Ga6NP5 (P3m1), +0.5% biaxial strain in the (0001) plane
functional: PBEsol
volume: 18.7 Å³ per atom

cubic CuSc$_3$ (Pm$\bar{3}$m, no. 221)
functional: r2SCAN
volume: 20.4 Å³ per atom

orthorhombic SnZnO$_3$ (Amm2, no. 38)
functional: PBEsol
volume: 16.7 Å³ per atom

Cd2SnCuS4 (Imm2)
functional: rev-vdW-DF2
volume: 21.3 Å³ per atom

In4NPAs2 (P3m1), at 1 GPa
functional: r2SCAN
volume: 24.0 Å³ per atom

TeP2O6F2 (P-3)
functional: HSE06+D3
volume: 14.6 Å³ per atom

cubic AlAu$_2$Li (Fm$\bar{3}$m, no. 225)
functional: r2SCAN
volume: 15.2 Å³ per atom

HgSnGaF6 (P3)
functional: r²SCAN+rVV10
volume: 13.9 Å³ per atom

rhombohedral In$_2$CaS$_4$ (R3m, no. 160)
functional: r²SCAN+D3(BJ)
volume: 25.3 Å³ per atom
expt.: In2CaS4 (Fd-3m): volume = 22.33 Å³/atom (diffraction)

orthorhombic Ga$_2$Ni$_2$Sr (Fddd, no. 70)
functional: PBEsol
volume: 18.2 Å³ per atom

orthorhombic NiPdCo (Imm2, no. 44), ε$_{biax}$ = +0.8% in the (001) plane
functional: PBEsol
volume: 12.0 Å³ per atom

rhombohedral CuPS$_2$ (R3m, no. 160)
functional: MACE-MPA-0 (machine-learned potential)
volume: 19.2 Å³ per atom

tetragonal Ga$_2$CuTe$_4$ (I$\bar{4}$2m, no. 121), Fmm2 symmetry before geometry optimization
functional: r2SCAN
volume: 29.4 Å³ per atom

tetragonal MnBeO$_2$ (I$\bar{4}$2d, no. 122)
functional: PET-OMat-S (machine-learned potential)
remark: not the ground state
volume: 9.9 Å³ per atom

Ni2CoAuSe8 (C2/m)
functional: PET-OMat-S (machine-learned potential)
volume: 19.3 Å³ per atom

orthorhombic ordered SnS$_{1.5}$Se$_{0.5}$ (Fmm2, no. 42), under 12 GPa
functional: r²SCAN+D3(BJ)
volume: 19.1 Å³ per atom

monoclinic Ti$_2$TeSe$_6$ (C2/m, no. 12)
functional: rev-vdW-DF2
volume: 24.4 Å³ per atom

MnP-type MoAs, uniaxial strain ε = +0.75% along [010]
functional: r2SCAN
volume: 16.3 Å³ per atom

hexagonal Ni$_5$Mo (P$\bar{6}$2m, no. 189)
functional: PBEsol
volume: 11.1 Å³ per atom

anti-CdI2-type Ti2O (P-3m1)
functional: HSE06
volume: 11.9 Å³ per atom

monoclinic CdPb$_3$SeTe$_3$ (Cm, no. 8), under 4 GPa
functional: HSE06
volume: 29.3 Å³ per atom

double perovskite IrCaSr$_2$O$_6$
functional: MACE-MPA-0 (machine-learned potential)
remark: not the ground state
volume: 14.2 Å³ per atom

monoclinic C$_4$H$_7$BrClNS$_2$ (Cc, no. 9)
functional: PBEsol
volume: 13.5 Å³ per atom

tetragonal AlPd$_7$ (I4/mmm, no. 139)
functional: EAM (force field)
volume: 14.9 Å³ per atom